[DFT-r2SCAN] AuAgInSn3 (Pmm2): mean atomic volume = 25 Å3/atom
[SG4] HfW (P4/nmm): mean atomic volume = 18 Å3/atom
[r2SCAN+D3(BJ)] Sb6S3Se2Te4 (Cm), under 4.5 GPa: mean atomic volume = 26 Å3/atom
[DFT-HSE06] ordered Ga0.75Al0.25P0.25As0.75 (Amm2): mean atomic volume = 22 Å3/atom
[DFT-r2SCAN] La5Ta2O12 (C2/m): mean atomic volume = 16 Å3/atom
[HISS] ZnGa2SnN4 (I-4): mean atomic volume = 12 Å3/atom
[MS-PBEl] Si2SnGe (Cc): mean atomic volume = 24 Å3/atom
[DFT-r2SCAN] Ag3Ge (Pm-3m): mean atomic volume = 17 Å3/atom
[rVV10] TiMoSe3Te (P3m1): mean atomic volume = 23 Å3/atom
[HISS] rocksalt SnTe, -1.5% uniaxial strain parallel to [001]: mean atomic volume = 32 Å3/atom [experiment: unstrained SnTe (Fm-3m): volume = 31.45 Å³/atom (diffraction)]
[DFT-r2SCAN] NaAg3TiS4 (P-43m) (remark: doubtful: two programs disagree under PBEsol): mean atomic volume = 24 Å3/atom
[MACE-MPA-0+D3(BJ) (machine-learned potential)] GeF4 (I-43m): mean atomic volume = 18 Å3/atom [experiment: volume = 16.50 Å³/atom (diffraction)]
[PET-OMAD-S (machine-learned potential)] Ti3TaIr2 (Cmmm): mean atomic volume = 15 Å3/atom
[DFT-PBEsol] CaYbCo4Ge4 (Cmmm) (remark: doubtful: it relaxed to a cell whose proportions differ from the given one's by over 8%): mean atomic volume = 15 Å3/atom
[PET-OMat-S (machine-learned potential)] CrHfAs2 (P-3m1), +1% isotropic strain within the (0001) plane: mean atomic volume = 19 Å3/atom
[DFT-PBEsol] V2Sn (I4/mmm), +2% isotropic strain within the (100) plane: mean atomic volume = 16 Å3/atom